HSE06 gives TiVCr2N4 (Pmm2, no. 25) (P = 4.5 GPa) (remark: doubtful) a largest on-site spin moment of 2.796 Bohr magnetons.

In experiments on unstrained Y2Mo2O7 (Fd-3m), the volume is 12.17 Å³/atom (diffraction). MACE-MPA-0 (machine-learned potential) predicts that pyrochlore Y2Mo2O7 ((001) biaxial strain, ε = +1%) has a mean atomic volume of 12.9 Å³/atom.

r²SCAN predicts that Fe3In (Fm-3m, no. 225) has a ΔHf of 0.16 eV atom⁻¹.

HSE06 gives K3CuS2 (I41/amd, no. 141) (remark: doubtful) a hole effective mass (harmonic mean over directions) of 2.359 m₀.

MACE-MPA-0 (machine-learned potential) predicts that RbK5As2 (P3m1, no. 156) has an incompressibility of 15 GPa.

r²SCAN predicts that BiAlCl6 (R-3, no. 148) has an absorption edge at α = 10 μm⁻¹ of 3.901 eV, a spectral reflectance at 589 nm of 14.37 %, a real refractive index (589 nm) of 2.221, a k (589 nm) of 0.000 and a real refractive index (193 nm) of 1.278.

Experiment gives Ga0.6In0.4P (alloy, F-43m) an optical gap of 1.85 eV (continuous film 3-3.5 nm thick on GaP(111), made by In ion implantation and annealing, optical absorption edge extrapolation). HSE06 gives In2Ga3P5 (Cm) (-2.4% uniaxial strain along [010]) (remark: doubtful: the k-mesh, or the interpolation on it, may be too coarse) a calculated minimum direct band gap of 1.976 eV.

In experiments on AlPO4 (P3221), the formation enthalpy is -1734 kJ/mol (298.15 K, HF solution calorimetry of Juza et al.). WC predicts that beta-berlinite (AlPO4) (remark: doubtful: it includes the strain energy of another functional's geometry) has a ΔHf of -2.61 eV atom⁻¹.

revM11 predicts that Ag2HgSiS2Se2 (Fmm2, no. 42) has a calculated minimum direct band gap of 5.731 eV.

PBEsol predicts that Fe5Co2Ni (Cmm2, no. 35) (-1% uniaxial strain parallel to [100]) has a mean atomic volume of 10.8 Å³/atom.

r²SCAN gives HgBiAsSe (R3m, no. 160) a ΔHf of -0.02 eV atom⁻¹.

HSE06+D3(BJ) predicts that Mo3S2Se4 (Cm, no. 8) ((001) biaxial strain, ε = +2.25%) has a calculated band gap Eg of 1.39 eV.